Computed values

Within GGA-PBE, silica (SiO₂) [I4₁/amd, No. 141] is found to have a volume of 9 Å³/atom. Experimentally, SiO2 (P3221) has a volume of 12.56 Å³/atom (diffraction). MgCd₂SSe₂ [Imm2, No. 44] (biaxially strained by -3.6% in the (001) plane) was studied in GGA-PBE, where its lowest optical phonon at the zone centre (negative if imaginary) equals 39.18 cm⁻¹. Within HSE, a sheet of VSe2 (+1.5% biaxial strain in its plane) (remark: not the ground state; doubtful: this k-mesh is coarse for a metal) is found to have a work function of 4.7 eV. Within HSE, PbAl₂ZrO₆ [P4/mmm, No. 123] is found to have a calculated band gap of 3.0 eV. Within GGA-PBEsol, VTiCN [P4/mmm] (-1% uniaxial strain along [001]) is found to have a mean transverse strain of 0.200 %. AlN [Fm-3m] (+2.4% shear strain between [001] and [110]) was studied in GW (G0W0 from PBE), where its calculated band gap equals 5.8 eV. As measured, unstrained AlN (wurtzite, P63mc) has a band gap of 6.2 eV (298 K). L12 FePd₃ was studied in GGA-PBEsol, where its density of states within about 0.2 eV of the Fermi level equals 0.878 states/eV per atom, its mean Fermi velocity equals 3.008 10⁵ m/s, its spin polarisation near the Fermi level equals -45.46 % and its largest spin moment on one atom equals 3.319 μB. In experiments on it, the ordered moment is 2.73 μB (AuCu3 type, for Fe, literature value, atomic order possibly incomplete). Within HSE, a 2D slab of ordered AlSe₀.₅S₀.₅ (in-plane εxx = εyy = -0.75%) (remark: doubtful) is found to have an electron affinity of 3.8 eV. A 2D slab of HgNbSeS₂ was studied in LAK, where its electron affinity equals 4.5 eV. Within GGA-PBE, CsW₃O₉ [P6/mmm, No. 191] (ε_[0001] = +1%, uniaxial) is found to have a calculated band gap of 0.0 eV. Within LDA (VWN), TaRuCoNi [F4̄3m, No. 216] is found to have a density of states within about 0.2 eV of the Fermi level of 1.026 states/eV per atom, a mean Fermi velocity of 1.694 10⁵ m/s, a spin polarisation near the Fermi level of -77.53 % and a largest spin moment on one atom of 1.516 μB. La4Se3 [R-3m] was studied in PET-OMat-S (machine-learned potential), where its formation energy equals -1.6 eV/atom. Within SevenNet-0 (machine-learned potential), Y₂CoAl₈ [P4/mmm, No. 123] is found to have a lowest optical phonon at the zone centre (negative if imaginary) of 66.50 cm⁻¹. A 2D slab of yttrium chloride (YCl₃) (in-plane εxx = εyy = +1.5%) was studied in HSE06@PBE, where its electron affinity equals 2.6 eV. Within r²SCAN, Ge₃TiO₈ [C2/m, No. 12] (fixed Ge₃SiO₈ cell) is found to have a mean distance to the nearest neighbour of 1.849 Å and a mean distance from the Ti site to its 6 nearest neighbours of 1.904 Å. Within GGA-PBEsol, CrTaS₄ [Cmmm, No. 65] (ε_[010] = -0.75%, uniaxial) is found to have a net magnetic moment of 0.4 μB/atom. Ba₃ZrTi₂O₉ [Pmm2, No. 25] ((001) in-plane biaxial strain of +3.6%, no out-of-plane cell relaxation) was studied in r²SCAN, where its mean distance to the nearest neighbour equals 2.156 Å, its shortest distance from Zr to its first shell of neighbours equals 2.069 Å and its longest distance from Zr to its first shell of neighbours equals 2.222 Å. Within AM05, Ca₆BiPbN₂ [Fm3̄m, No. 225] is found to have a density of states within about 0.2 eV of the Fermi level of 0.465 states/eV per atom. Within GGA-PBE, lithium hydride (LiH) [Fm3̄m, No. 225] (remark: without LO-TO splitting) is found to have a highest zone-center phonon frequency of 592 cm-1. In the lab, it shows a highest zone-centre phonon of 592 cm⁻¹ (zone-centre TO phonon). Within rev-vdW-DF2, In₂GaSbAs₄ [I4̄, No. 82] is found to have a volume of 30 Å³/atom. Within LDA, Cs₂AuTlI₆ [P4/mmm, No. 123] is found to have a volume of 40 Å³/atom. PtCoNi₆ [P4/mmm, No. 123] was studied in LAK, where its net magnetic moment equals 0.9 μB/atom. hafnium nitride (HfN) [P6₃/mmc, No. 194] (+1.6% strain along [0001], no Poisson relaxation) was studied in r²SCAN, where its density of states within about 0.2 eV of the Fermi level equals 0.261 states/eV per atom, its energy relative to the unstrained cell equals 5.011 meV/atom and its uniaxial stress, positive in tension equals 9.205 GPa. Within PET-OMat-S (machine-learned potential), HgCdSeTe [P222₁, No. 17] is found to have an energy relative to the Pmm2 order of -0.710 meV/atom. Hf₃Ta₂S₆Se₄ [P3m1, No. 156] ((0001) in-plane biaxial strain of +2.4%, no out-of-plane cell relaxation) was studied in PBE+D3(BJ), where its density of states within about 0.4 eV of the Fermi level equals 0.311 states/eV per atom, its energy relative to the unstrained cell equals 12.12 meV/atom and its mean in-plane stress, positive in tension equals 3.788 GPa. Within GGA-PBE, ferroelectric sodium nitrite is found to have a static dielectric constant of 5. As measured, it has a static permittivity of 8 (single crystal, 300 K, largest value). Within GGA-PBEsol, FeMnSSe [R3m, No. 160] (fixed MgMnSSe cell) is found to have a mean distance to the nearest neighbour of 2.585 Å and a mean distance from the Fe site to its 6 nearest neighbours of 2.613 Å. Within GGA-PBEsol, scandium tantalate (ScTaO₄) [Cmmm, No. 65] is found to have a bulk modulus of 203 GPa. Within Tersoff (force field), ordered Ge₀.₆Si₀.₄ [R3̄m, No. 166] (biaxially strained by +2.4% in the (0001) plane) is found to have a volume of 22 Å³/atom. tetragonal indium monotelluride [I4/mcm, No. 140] ([100], [001] shear strain component = +4.5%) was studied in PET-OMAD-S (machine-learned potential), where its energy relative to the unstrained cell equals 2.807 meV/atom and its shear stress equals 0.633 GPa. InGa₄AlN₆ [Cm, No. 8] was studied in PET-OMat-S (machine-learned potential), where its lowest optical phonon at the zone centre (negative if imaginary) equals 104.1 cm⁻¹. Within GGA-PBE, TaVS₅ [Pmm2, No. 25] (at 3 GPa) (remark: doubtful) is found to have a density of states within about 0.4 eV of the Fermi level of 0.580 states/eV per atom, a spin polarisation near the Fermi level of 35.35 % and a largest spin moment on one atom of 1.216 μB.